DFT results

formula & space group & system & method & atomic volume [Å3/atom] & observed \\
\hline
Si$_4$GeSn$_3$ & R3 & - & PBEsol & 22.2 & - \\
Cs$_6$B$_2$AsP$_3$ & P1 & - & PBEsol & 35.8 & - \\
Ba$_2$Cd$_2$Au$_4$LiZn & C222 & - & HISS & 25.1 & - \\
Sr$_2$Ge$_4$Sb$_3$As & Cm & - & HSE06 & 27.3 & - \\
Rb$_4$AuI$_2$Cl & P2/m & - & r2SCAN & 44.6 & - \\
Mg$_3$STe$_2$ & Imm2 & - & PBEsol & 29.3 & - \\
SrMg2Al2 & I4/mmm & - & PBEsol & 24.9 & - \\
MgZn$_5$Te$_6$ & P3m1 & - & LDA & 27.7 & - \\
AlNi$_2$ & I4/mmm & - & r2SCAN+SOC & 11.3 & - \\
HfAu$_2$Al & Fm$\bar{3}$m & - & r2SCAN & 17.8 & - \\
GaAlS3 & Cc & - & r2SCAN+D3(BJ)-ATM & 21.5 & - \\
BeCd$_4$STe$_4$ & Imm2 & - & HSE06 & 30.2 & - \\
TiTaNbAl5 & P4/mmm & - & r2SCAN & 16.1 & - \\
TiV$_2$C$_2$ & R$\bar{3}$m & - & HSE06 & 10.3 & - \\
BaMgO$_2$ & P4/nmm & - & rigid-ion Morse (force field) & 15.2 & - \\
CsLiSnBr2Cl4 & C2 & - & MACE-MPA-0+D3(BJ) (machine-learned potential) & 33.1 & - \\
Ti$_4$GaSn & C2/m & - & HSE12s & 17.0 & - \\
Ni$_3$In$_2$Ge & P6/mmm & - & r2SCAN+rVV10 & 15.9 & - \\
L12 Fe$_3$Ga & - & - & rMS-RPBEl & 12.0 & volume = 12.67 Å³/atom (diffraction) \\
Zn$_7$S$_6$Te & Imm2 & - & r2SCAN & 20.7 & - \\
CaAgSeCl & R$\bar{3}$m & -1.5% biaxial strain in the (0001) plane & r2SCAN+D3(BJ) & 24.0 & - \\
BaSrAu$_2$ & P4/mmm & - & HSE12s+SOC & 30.2 & - \\
zinc blende aluminium phosphide & F$\bar{4}$3m & +1.2% uniaxial strain along [111] & PBEsol & 20.6 & - \\
VPbO$_2$ & R$\bar{3}$m & +1% uniaxial strain along [11-20] & HSE06 & 14.3 & - \\